compound; symmetry; theory; result; lab value
NiSe4; R-3; r²SCAN+rVV10; mean atomic volume 21 Å³ per atom; -
VNiB; F-43m; r²SCAN; mean atomic volume 10 Å³ per atom; -
BeO; P6222; r²SCAN; calculated energy gap 7.7 eV; BeO (wurtzite, P63mc): band gap 10.6 eV
ZnSiN2; R-3m; HSE06; calculated minimum vertical gap between the valence and conduction bands 4.36 eV; -
ZnFe3(P2O7)2; P21/c; r²SCAN+U; mean atomic volume 11 Å³ per atom; -
HfNi4As4; I4/mmm; r²SCAN+rVV10; enthalpy of formation -0.2 eV per atom; -
HfTa2O7; Pna21; r²SCAN+rVV10; enthalpy of formation -3.3 eV per atom; -
SrCuAsF7; P21/m; r²SCAN; "ρ_calc 3.62 g/cm³; formation energy with respect to competing phases 38 meV atom⁻¹; crystal binding energy relative to isolated atoms 4.17 eV per atom"; -
Li2NiMn(PO4)2; P21/m; the RPA on the spins' coupling (on r²SCAN+U's orbitals); "RPA energy difference ΔE = E(AFM) − E(FM) -10 meV per magnetic atom; RPA cation–anion–cation exchange constant -2.4 meV"; -
BaTaAg; P-3m1; r²SCAN; enthalpy of formation -0.1 eV per atom; -
Fe3SeS2; P-62m; r²SCAN; enthalpy of formation -0.4 eV per atom; -
Sn2TeS; R-3m; r²SCAN+rVV10; net magnetic moment μ 0.0 μB per atom; -